We ran GGA-PBEsol on Mo2CoNi (I4/mmm) and found that its isotropic shear modulus μ (Hill approximation) is 119.6 GPa, its Young's modulus (Voigt–Reuss–Hill average) is 312.3 GPa, its elastic tensor component C11 is 347.5 GPa, its elastic tensor component C12 is 254.0 GPa, its elastic tensor component C13 is 205.3 GPa and its elastic tensor component C33 is 392.3 GPa. We ran PET-MAD-S 1.6 (machine-learned potential) on V2CSn MAX phase and found that its isotropic shear modulus μ (Hill approximation) is 81.20 GPa, its Young's modulus (Voigt–Reuss–Hill average) is 206.0 GPa, its elastic tensor component C11 is 238.8 GPa, its elastic tensor component C12 is 90.62 GPa, its elastic tensor component C13 is 101.1 GPa and its elastic tensor component C33 is 276.8 GPa. We ran r²SCAN+rVV10 on CsRhS2 (R-3m) and found that its theoretical electronic band gap is 1.24 eV. We ran r²SCAN on BaSrMg2Si2 (barium strontium magnesium silicide) (No. 99) and found that its reflectance (589 nm) is 50.82 %, its refractive index at 589 nm is 4.832, its optical constant k at λ = 589 nm is 2.300, its refractive index at 193 nm is 0.771 and its optical constant k at λ = 193 nm is 1.710. We ran r²SCAN-L on Ir3SiGe (No. 13) (2 + 2 superlattice) (remark: doubtful: it includes the strain energy of another functional's geometry) and found that its formation energy per atom is -0.35 eV per atom. We ran MACE-MPA-0 (machine-learned potential) on intermetallic LaRuAl3 (No. 221) and found that its formation energy per atom is -0.53 eV per atom. We ran MACE-MPA-0 (machine-learned potential) on Ti2Ta2Ru2Co3Ni3 (R3m) (1 + 1 superlattice) and found that its incompressibility is 214 GPa. When intermetallic Nb3TaTiMo2 (No. 160) (1 + 1 superlattice) is calculated with PET-OMat-S (machine-learned potential), the incompressibility is 179 GPa. When Ga4P2SbAs (Pm) (2 + 2 superlattice) is calculated with PET-OMAD-S (machine-learned potential), the incompressibility is 66 GPa. When intermetallic Ta5VPdAu (No. 6) (2 + 2 superlattice) is calculated with PET-OMat-S (machine-learned potential), the average volume per atom is 17.2 Å3/atom. We ran PET-OMat-S (machine-learned potential) on intermetallic Ir4Co3Ni3 (No. 59) (2 + 2 superlattice) and found that its incompressibility is 212 GPa. When LuScMn2Ru2Si4 (No. 21) is calculated with GGA-PBEsol, the DOS near EF (about ±0.4 eV) is 0.524 states/eV per atom, the spin polarisation near the Fermi level is -16.32 % and the highest spin moment of any atom is 2.438 μ_B. We ran r²SCAN on YLa3O (Pm-3m) and found that its crystallographic density Dx is 6.187 g/cm3, its average distance from each atom to its closest neighbor is 2.811 Å, its lattice parameter a is 5.193 Å and its mean nearest-neighbour (NN) distance of yttrium for a coordination number of 12 is 3.672 Å. When UCo4Sn (F-43m) is calculated with r²SCAN, the formation energy per atom is 0.09 eV per atom. When PdAu2Se (palladium gold selenide) (No. 63) is calculated with PET-OMAD-S (machine-learned potential), the average volume per atom is 17.7 Å3/atom. We ran mTASK on AlB2-type niobium diboride and found that its DOS near EF (about ±0.4 eV) is 0.308 states/eV per atom. When SnGeS4 (No. 82) (1 + 1 superlattice) is calculated with GLLB-SC, the reciprocal of the direction-averaged inverse hole effective mass is 0.748 mₑ. When intermetallic Zn3Ir3Co2 (No. 59) (2 + 2 superlattice) is calculated with r²SCAN, the DOS near EF (about ±0.4 eV) is 0.622 states/eV per atom, the spin polarisation near the Fermi level is -11.63 % and the highest spin moment of any atom is 1.767 μ_B. When intermetallic Mg2PdCu3 (No. 166) is calculated with r²SCAN, the lattice parameter a is 4.867 Å, the c-axis length is 12.90 Å, the crystallographic density Dx is 6.507 g/cm3, the average distance from each atom to its closest neighbor is 2.599 Å and the mean nearest-neighbour (NN) distance of palladium for a coordination number of 12 is 2.715 Å. We ran HSE on alpha-tantalum and found that its average volume per atom is 18.0 Å3/atom. Measurements on it find a volume of 18.01 Å³/atom (diffraction). We ran r²SCAN on Ca2ZrSiO6 (P4/mmm) (1 + 1 superlattice) (remark: doubtful) and found that its reciprocal of the direction-averaged inverse hole effective mass is 1.291 mₑ. When Sc4SbAsS2 (No. 166) (2 + 2 superlattice) is calculated with GGA-PBEsol, the DOS near EF (about ±0.4 eV) is 0.421 states/eV per atom. We ran SevenNet-0 (machine-learned potential) on Ba2CuAs (barium copper arsenide) (No. 225) and found that its incompressibility is 28 GPa. When intermetallic ZrTiNb4Cd2 (No. 47) (2 + 2 superlattice) is calculated with GGA-PBEsol, the average volume per atom is 18.3 Å3/atom.